DFT results

* ordered CsPbBr2.5I0.5 (Cmmm), +1.6% biaxial strain in the (010) plane: PBEsol V/N 43.1 Å³/atom
* B2 MgAg: PBE V/N 18.5 Å³/atom; vs lab value: volume = 18.00 Å³/atom (diffraction)
* RuPtInSb (Cm), +2.4% biaxial strain in the (001) plane: r2SCAN V/N 19.9 Å³/atom
* Ca3SiSe (Imma), -3% biaxial strain in the (001) plane: PBEsol V/N 28.9 Å³/atom
* indium monotelluride (InTe) (I4/mcm): PBEsol V/N 30.3 Å³/atom; vs lab value: InTe (Fm-3m): volume = 29.22 Å³/atom (diffraction)
* Pt6ZnSn (P4/mmm), -1.2% uniaxial strain along [001]: PET-OMat-S (machine-learned potential) V/N 15.9 Å³/atom
* silver iodide (AgI) (Fm-3m): PBEsol V/N 26.8 Å³/atom; vs lab value: AgI (P6mm): volume = 34.45 Å³/atom (diffraction)
* hafnium silicate (HfSiO4) (P-3m1): PBEsol V/N 22.3 Å³/atom; vs lab value: HfSiO4 (I41/amd): volume = 10.73 Å³/atom (diffraction)
* In2Te3 (Imm2), +3% uniaxial strain along [001]: PBE V/N 38.9 Å³/atom; vs lab value: unstrained In2Te3 (F-43m): volume = 35.18 Å³/atom (diffraction)
* Na2LiClBr2 (P3m1), -2% biaxial strain in the (0001) plane: PBE V/N 23.2 Å³/atom
* Mg2YB6 (Cmmm): PBE V/N 10.5 Å³/atom
* HfMoN2 (P-3m1), -1% biaxial strain in the (11-20) plane: PET-MAD-S 1.6 (machine-learned potential) V/N 11.0 Å³/atom
* In2NAs (P-4m2): PBE V/N 22.0 Å³/atom
* Li2SrTaNbO7 (I4mm): MACE-MPA-0 (machine-learned potential) V/N 12.4 Å³/atom
* W3Mn3Pt2 (P-6m2): PBEsol V/N 13.7 Å³/atom
* ReSSe (R3m): PBE+D3(BJ) V/N 17.9 Å³/atom
* InGaSb2 (P3m1): PBE V/N 33.7 Å³/atom
* AsFeO2S (Pmm2): rev-vdW-DF2 V/N 14.3 Å³/atom
* LuGa2AlS6 (R3): PBEsol V/N 19.1 Å³/atom
* PtCoSi4 (P4/mmm): SevenNet-l3i5 (machine-learned potential) V/N 14.3 Å³/atom
* MgGe2ZnO4 (P3m1): SevenNet-0 (machine-learned potential) V/N 14.1 Å³/atom
* Au2PbP2 (Cmcm), +1.5% biaxial strain in the (001) plane: PET-OMAD-S (machine-learned potential) V/N 21.1 Å³/atom; vs lab value: unstrained Au2PbP2 (Cmcm): volume = 20.64 Å³/atom (diffraction)
* B2AlSb3 (C2221): r2SCAN V/N 21.6 Å³/atom
* PbGa (I-4m2): PBE V/N 26.4 Å³/atom